C22H12N2O2S (space group P-1), at 1 GPa by r²SCAN+D3(BJ) => volume 9.2 A^3/atom [observed: C22H12N2O2S (P-1) at ambient pressure: volume = 10.21 Å³/atom (173 K, diffraction)]
monoclinic Ba3Hg4Ge2 (space group C2/m, monoclinic) by PET-MAD-S 1.6 (machine-learned potential) => volume 31.3 A^3/atom
cubic VRu2Zn (space group Fm-3m, cubic) by HSEsol => volume 12.8 A^3/atom
Zr3Co2Cu (space group P4/mmm), -0.5% biaxial strain in the (001) plane by EAM (force field) => volume 16.1 A^3/atom
tetragonal Ir5Au (space group P4/mmm, tetragonal) by PET-OMAD-S (machine-learned potential) => volume 14.5 A^3/atom
tetragonal Mn7Pd9 (space group I4/mmm, tetragonal), at 12 GPa by PBEsol (remark: not the ground state) => volume 13.5 A^3/atom
monoclinic Pt2TaTe6 (space group C2/m, monoclinic) by r²SCAN+rVV10 => volume 27.6 A^3/atom
YFeCd5 (space group P4/mmm), +0.8% biaxial strain in the (110) plane by MACE-MPA-0 (machine-learned potential) (remark: not the ground state) => volume 23.0 A^3/atom
monoclinic MnFe6 (space group C2/m, monoclinic), ε_[010] = +2%, uniaxial by PBEsol (remark: not the ground state; doubtful) => volume 10.1 A^3/atom
tetragonal Sc4PtAuAg6 (space group I4mm, tetragonal) by PET-OMat-S (machine-learned potential) => volume 18.7 A^3/atom
stannite Cu2HgSnSe4, +2% biaxial strain parallel to (001) by PET-OMat-S (machine-learned potential) => volume 25.8 A^3/atom [observed: unstrained Cu2HgSnSe4 (I-42m): volume = 24.25 Å³/atom (diffraction)]
ZrRhAgSn (space group F-43m) by MACE-MPA-0 (machine-learned potential) => volume 18.5 A^3/atom
trigonal Ni2Pd4Cu3In3 (space group P3m1, trigonal) by r2SCAN => volume 14.7 A^3/atom
cubic MnAg3 (space group Pm-3m, cubic) by revTPSS (remark: not the ground state) => volume 16.4 A^3/atom
RbCdCl2Br (space group P4/mmm) by PET-OMAD-S+D3(BJ) (machine-learned potential) => volume 28.3 A^3/atom
orthorhombic LaYAl2O6 (space group Imm2, orthorhombic), at 6 GPa by SevenNet-0 (machine-learned potential) => volume 10.5 A^3/atom
TaNbC2 (space group P-6m2) by LDA => volume 10.7 A^3/atom
Cs3Cu2I (space group P4/mmm) by HSE06 => volume 46.5 A^3/atom
tetragonal SrAg2F8 (space group I422, tetragonal) by r2SCAN => volume 15.8 A^3/atom
LaSn2TaO6 (space group R-3) by PBEsol => volume 15.0 A^3/atom
tetragonal MnCoP2 (space group P4/mmm, tetragonal), at 6 GPa by PBEsol => volume 10.2 A^3/atom
triclinic C4H6N4O3Se2 (space group P-1, triclinic), at 2 GPa by HSE06+D3 => volume 10.3 A^3/atom
tetragonal SnC (space group P-4m2, tetragonal) by LAK => volume 19.1 A^3/atom
rhombohedral Ti2Se3 (space group R-3m, rhombohedral) by GFN1-xTB (tight binding) => volume 20.0 A^3/atom
trigonal Zr2PdAu3Al2 (space group P3m1, trigonal) by HSEsol => volume 17.6 A^3/atom
VOBr2 (space group Immm), spins alternating (110) planes by r²SCAN+D3(BJ) => volume 20.8 A^3/atom
monoclinic C10H6O6 (space group C2/c, monoclinic), at 3 GPa by r²SCAN+D3(BJ) => volume 8.6 A^3/atom [observed: C10H6O6 (C2/c) at ambient pressure: volume = 10.47 Å³/atom (296 K, diffraction)]
Sn3Br4I2 (space group P-3m1), +2% biaxial strain in the (0001) plane by r²SCAN+rVV10 => volume 36.7 A^3/atom
trigonal CuPbF6 (space group P-31c, trigonal) by PBEsol => volume 13.8 A^3/atom
orthorhombic Ru7Pt (space group Fmm2, orthorhombic), ε_[010] = +2%, uniaxial by GFN1-xTB (tight binding) => volume 14.7 A^3/atom
orthorhombic Mg4RhAu (space group Cmmm, orthorhombic) by PET-OMat-S (machine-learned potential) => volume 18.1 A^3/atom
orthorhombic GeSiC (space group Ima2, orthorhombic), at 1.5 GPa by r2SCAN => volume 13.5 A^3/atom